Calculations on HfN4NbV2 (P-6m2, No. 187) with PBEsol yield a bulk modulus of 317 GPa.

Calculations on antifluorite Li2S (Fm-3m) (+1.5% shear strain between [110] and [001]) with PBEsol (remark: without LO-TO splitting) yield a highest zone-center phonon frequency of 387 cm⁻¹. Measurements on unstrained Li2S (Fm-3m) find a highest zone-centre phonon of 373 cm⁻¹ (powder, Raman spectroscopy).

Calculations on TiSiC2 (P-4m2) with PET-OMAD-S (machine-learned potential) yield a volume of 12 Å³ per atom.

With AM05, we obtain for CNNbV (P3m1, No. 156) a volume of 10 Å³ per atom.

With PBEsol, we obtain for α-quartz O2Si ((0001)-plane biaxial strain: +0.5%) a lowest optical phonon at the zone centre (negative if imaginary) of 117.8 cm⁻¹, a mean lattice thermal conductivity at 300 K of 4.619 W/(m K), a lattice thermal conductivity across the c axis at 300 K of 3.747 W/(m K), a lattice thermal conductivity along the c axis at 300 K of 6.362 W/(m K) and a mean lattice thermal conductivity at 300 K with a single isotope of each element of 4.628 W/(m K). Experimentally, unstrained O2Si (low-quartz, P3121) has a thermal conductivity of 7.6 W/(m K) (298 K, average over crystal directions). Experimentally, unstrained O2Si (α-quartz, P3121) has a thermal conductivity of 6.8 W/(m K) (single crystal, in the basal plane, 273 K) and a thermal conductivity of 12 W/(m K) (along c, 273 K).

With PBEsol, we obtain for MoNb (Pm-3m, No. 221) a density of 9.642 g/cm³, a mean distance to the nearest neighbour of 2.764 Å, a lattice constant a of 3.192 Å and a mean distance from the Mo site to its 12 nearest neighbours of 2.907 Å.

With PBEsol, we obtain for Na3As-type Na3Sb ((0001)-plane biaxial strain: -1%) a hole mass (harmonic mean over directions) of 0.194 m_e, an energy relative to the unstrained cell of 1.775 meV/atom and a mean in-plane stress, positive in tension of -0.624 GPa.

Calculations on zinc-blende SZn (F-43m, No. 216) ((001)-plane biaxial strain: -0.8%) with PBE0@PBE yield a calculated band gap of 4.2 eV. In the lab, unstrained SZn (β, F-43m) shows a band gap of 3.6 eV (0 K).

Calculations on wurtzite CdSe (P63mc, No. 186) with PBEsol yield an elastic constant C13 of 38.03 GPa, an elastic constant C33 of 82.38 GPa, an elastic constant C44 of 12.69 GPa, a Poisson's ratio (Hill average) of 0.370, a longitudinal speed of sound in a polycrystal of 3.576 km/s and a transverse speed of sound in a polycrystal of 1.623 km/s. Measurements on CdSe (P63mc) find a C13 of 39.3 GPa (hexagonal, point group 6mm, single crystal), a C33 of 84.5 GPa (wurtzite), a C44 of 13.17 GPa (single crystal, 298 K), a Poisson's ratio of 0.37, a longitudinal speed of sound of 3.86 km/s (single crystal, 300 K, piezoelectrically active mode) and a transverse speed of sound of 1.54 km/s (single crystal, 300 K, piezoelectrically active shear mode).

With SevenNet-l3i5 (machine-learned potential), we obtain for GaInSb2 (C222, No. 21) a shear modulus (Hill average) of 16.22 GPa, a Young's modulus (Hill average) of 43.68 GPa, a Poisson's ratio (Hill average) of 0.346, a longitudinal speed of sound in a polycrystal of 3.191 km/s, a transverse speed of sound in a polycrystal of 1.548 km/s and an elastic Debye temperature of 174.3 K.

Calculations on rock-salt BrNa (Fm-3m, No. 225) with PBE yield a highest zone-centre vibration of the computed cell of 136.6 cm⁻¹, a Poisson's ratio (Hill average) of 0.258, a longitudinal speed of sound in a polycrystal of 3.332 km/s, a transverse speed of sound in a polycrystal of 1.904 km/s and an elastic Debye temperature of 208.6 K. When it is measured, the Poisson's ratio is 0.26 (cubic, 293 K, polycrystal average from single-crystal data), the longitudinal speed of sound is 3.284 km/s (298 K), the transverse speed of sound is 1.885 km/s (298 K) and the Debye temperature is 225 K (rocksalt, calorimetric, low-temperature limit).

Calculations on zinc-blende BP (F-43m, No. 216) (uniaxial strain ε = -1% along [111]) with LDA yield a calculated band gap of 1.1 eV. Experimentally, unstrained BP (zinc blende, F-43m) has a band gap of 2.0 eV.

Calculations on BePbSe3Sn (P3m1, No. 156) with PBEsol yield a formation energy of -0.4 eV per atom.

Calculations on half-Heusler ScNiSb (F-43m) with PBEsol (remark: without LO-TO splitting) yield a highest zone-center phonon frequency of 247 cm⁻¹.

With PET-OMat-S (machine-learned potential), we obtain for InAlP2 (P-4m2) (-1.6% uniaxial strain along [110]) a volume of 23 Å³ per atom.

Calculations on CN2Nb2W (P-6m2, No. 187) with PBEsol (remark: without LO-TO splitting) yield a highest zone-center phonon frequency of 692 cm⁻¹.